{"formula": "trigonal CsLiZrF6 (cesium lithium zirconium fluoride)", "sg": "P312", "xc": "DSH", "calculated smallest direct gap [eV]": 13.20}
{"formula": "monoclinic Mg2SiGeO6", "sg": "C2/m", "xc": "LDA+U", "calculated smallest direct gap [eV]": 3.755}
{"formula": "monoclinic ScInW2N6 (scandium indium tungsten nitride)", "sg": "Pm", "case": "-3% biaxial strain in the (100) plane", "xc": "HSE", "calculated smallest direct gap [eV]": 2.577, "energy relative to the unstrained cell [meV/atom]": 18.71, "mean in-plane stress, positive in tension [GPa]": -7.064}
{"formula": "rhombohedral MgCdZn2O4 (magnesium cadmium zinc oxide)", "sg": "R3m", "xc": "DSH+SOC", "calculated smallest direct gap [eV]": 2.952}
{"formula": "rhombohedral SrAg6F8 (strontium silver fluoride)", "sg": "R-3", "case": "-3% uniaxial strain along [1-100]", "xc": "HSE", "calculated smallest direct gap [eV]": 2.403}
{"formula": "trigonal In3Al3NP5", "sg": "P3m1", "case": "at 4.5 GPa", "xc": "HISS", "calculated smallest direct gap [eV]": 0.716}
{"formula": "tetragonal ordered Mg0.5Hg0.5S", "sg": "P-4m2", "case": "-2% uniaxial strain along [100]", "xc": "HSE", "calculated smallest direct gap [eV]": 1.933}
{"formula": "SrBaSSe", "sg": "R3m", "xc": "HSE", "calculated smallest direct gap [eV]": 3.424}
{"formula": "trigonal InGa5N6 (indium gallium nitride)", "sg": "P3m1", "xc": "r2SCANh", "calculated smallest direct gap [eV]": 1.868}
{"formula": "tetragonal Zn2PBr", "sg": "I-42d", "case": "-1.5% uniaxial strain along [001], other dimensions held", "xc": "RS-DDH", "calculated smallest direct gap [eV]": 3.063}
{"formula": "Cs2H2FCl3", "sg": "Fmm2", "case": "+2.4% uniaxial strain along [100]", "xc": "AM05", "calculated smallest direct gap [eV]": 4.960}
{"formula": "trigonal Cd2PbSTe2", "sg": "P3m1", "case": "on the lattice of Cd2HgSTe2", "xc": "HISS", "calculated smallest direct gap [eV]": 1.867}
{"formula": "rhombohedral Mg2Cd2S3Te", "sg": "R3m", "xc": "HSE", "calculated smallest direct gap [eV]": 1.423}
{"formula": "8H-silicon carbide", "sg": "P63mc", "case": "+3% uniaxial strain along [1-100]", "experiment": "unstrained SiC (cubic, F-43m): smallest direct gap = 6.0 eV (300 K)", "xc": "r2SCAN+D3(BJ)-ATM", "calculated smallest direct gap [eV]": 3.154}
{"formula": "cubic barium fluoride", "case": "started as fluorite", "experiment": "smallest direct gap = 11.0 eV (far-UV reflectance)", "xc": "BLYP", "calculated smallest direct gap [eV]": 6.736}
{"formula": "monoclinic BaSi4O9", "sg": "C2", "case": "on the lattice of PbSi4O9", "xc": "DSH", "calculated smallest direct gap [eV]": 8.585}